{"compound": "orthorhombic VO (vanadium monoxide)", "space_group": "Pmmn", "experiment": "VO (Fm-3m): density 5.76 g/cm³ (288 to 298 K), cohesive energy 1195 kJ/mol (heats of formation)", "method": "r2SCAN meta-GGA", "density [g/cc]": 5.72, "atomisation energy per atom [eV atom⁻¹]": 5.98}
{"compound": "orthorhombic RuLuB2(210)", "space_group": "Pnma", "method": "r2SCAN meta-GGA", "work function φ [eV]": 4.19}
{"compound": "triclinic Al13Ag2", "space_group": "P-1", "method": "r2SCAN meta-GGA", "atomic volume [A^3/atom]": 16.2}
{"compound": "cubic Ca8O", "space_group": "Fm-3m", "system": "no spin", "method": "r2SCAN meta-GGA", "heat of formation [eV atom⁻¹]": -0.58}
{"compound": "triclinic Cu2C3S3", "space_group": "P-1", "method": "r²SCAN+rVV10", "net magnetic moment μ [μB/atom]": 0.00}
{"compound": "orthorhombic KGe3As3", "space_group": "Pbam", "method": "r2SCAN meta-GGA", "net magnetic moment μ [μB/atom]": 0.00}
{"compound": "cubic Co16Si15P", "space_group": "Fm-3m", "method": "r2SCAN meta-GGA", "largest atomic magnetic moment [μB]": 0.99, "magnetisation μ0M [T]": 0.51, "abs(P(EF)) [%]": 33, "energy by which FM order is favored over the best competing order [meV per magnetic atom]": 64}
{"compound": "MnZr8Ge7O32", "space_group": "C2", "method": "HSE06 hybrid DFT", "atomic volume [A^3/atom]": 10.4}
{"compound": "tetragonal MnMo2B2(301)", "space_group": "P4/mbm", "method": "r2SCAN meta-GGA", "work function φ [eV]": 4.39}
{"compound": "monoclinic W11Zn12TeO48", "space_group": "C2", "method": "r²SCANh", "calculated band gap in the presence of spin-orbit coupling [eV]": 4.16, "density [g/cc]": 7.83, "E_hull (compound itself excluded from the hull) [meV per atom]": -2}
{"compound": "Ti2Nb3Mo4", "space_group": "P-3m1", "system": "(11-21) surface", "method": "r2SCAN meta-GGA", "work function φ [eV]": 4.05}
{"compound": "GaV3O8", "space_group": "P21/m", "method": "HSE06 hybrid DFT", "calculated E_gap [eV]": 2.47}
{"compound": "trigonal Al3SiCN3", "space_group": "P3m1", "method": "r2SCAN meta-GGA", "density [g/cc]": 3.26, "E_hull (compound itself excluded from the hull) [meV per atom]": 25, "atomisation energy per atom [eV atom⁻¹]": 5.96}
{"compound": "tetragonal Gd2Si", "space_group": "I4/mcm", "method": "r2SCAN meta-GGA", "heat of formation [eV atom⁻¹]": -0.63}
{"compound": "rhombohedral Mn20W3C6", "space_group": "R-3m", "method": "r2SCAN meta-GGA", "remark": "the magnetic order is undecided", "net magnetic moment μ [μB/atom]": 0.00}
{"compound": "orthorhombic Hg2CuTe3", "space_group": "Imm2", "system": "V_Cu^0, Cu-rich", "method": "r²SCAN+rVV10", "energy of formation [eV]": 0.96}
{"compound": "ullmannite-type IrBiSe", "method": "HSE06+D3", "heat of formation [eV atom⁻¹]": -0.48}
{"compound": "orthorhombic Hf4O", "space_group": "Cmce", "method": "r²SCAN+rVV10", "shear modulus G [GPa]": 86, "modulus of elasticity in tension [GPa]": 217}
{"compound": "orthorhombic CdAuCa", "space_group": "Pnma", "method": "r2SCAN meta-GGA", "density [g/cc]": 8.22, "E_hull (compound itself excluded from the hull) [meV per atom]": -38, "atomisation energy per atom [eV atom⁻¹]": 2.87, "N(EF) [per eV per atom]": 0.42}
{"compound": "GeSiS4", "space_group": "I222", "method": "HSE06 hybrid DFT", "calculated minimum direct energy gap [eV]": 4.03, "calculated band gap in the presence of spin-orbit coupling [eV]": 3.76, "density [g/cc]": 1.94, "E_hull (compound itself excluded from the hull) [meV per atom]": 15}
{"compound": "monoclinic CeCa4N4", "space_group": "C2/m", "method": "r2SCAN meta-GGA", "density [g/cc]": 3.69, "E_hull (compound itself excluded from the hull) [meV per atom]": 40, "atomisation energy per atom [eV atom⁻¹]": 4.66}
{"compound": "InGaBr4", "space_group": "P2/c", "method": "r2SCAN meta-GGA", "atomic volume [A^3/atom]": 35.6}
{"compound": "Ag3Al", "space_group": "Pmmn", "system": "(100) surface", "method": "r2SCAN meta-GGA", "work function φ [eV]": 4.66}
{"compound": "tetragonal ordered Cs0.125Rb0.875Na2SbSe4(100)", "space_group": "I-42m", "method": "r2SCAN meta-GGA", "surface energy [J m-2]": 0.26}
{"compound": "orthorhombic Ga4Cu4Sc3(121)", "space_group": "Immm", "method": "RPBE", "RPBE adsorption energy of H [eV]": -0.463}
{"compound": "tetragonal CdBe4Pt5", "space_group": "P4/mmm", "method": "DFT-LDA", "heat of formation [eV atom⁻¹]": -0.72}
{"compound": "CaY2Te4", "space_group": "P2/m", "method": "r2SCAN meta-GGA", "heat of formation [eV atom⁻¹]": -1.75}
{"compound": "tetragonal Rh4Ba3Ge16", "space_group": "I4/mmm", "experiment": "volume 20.64 Å³/atom (293 K, diffraction)", "method": "r²SCAN+rVV10", "atomic volume [A^3/atom]": 20.6}
{"compound": "monoclinic WGeAs", "space_group": "C2/m", "method": "r²SCAN, quasi-harmonic to first order", "αV/3 at 300 K (r2SCAN) [10⁻⁶/K]": 6.5, "r2SCAN average linear TEC in the range 300–1000 K [10⁻⁶/K]": 6.9, "r2SCAN Grüneisen parameter γ at 300 K": 1.36, "thermal pressure coefficient αK_T at 300 K calculated with r²SCAN [MPa/K]": 3.12}
{"compound": "Na2In2SiS6", "space_group": "Cc", "system": "(201) surface", "method": "r²SCAN+rVV10", "remark": "perhaps lowered by a distortion", "surface energy [J m-2]": 0.52}
{"compound": "monoclinic Mg2As2O7 (magnesium pyroarsenate)", "space_group": "C2", "method": "r²SCAN+U", "net magnetic moment μ [μB/atom]": 0.00}
{"compound": "Ti2VMo2", "space_group": "R-3m", "system": "(11-20) surface", "method": "DFT (PBEsol)", "work function φ [eV]": 4.54}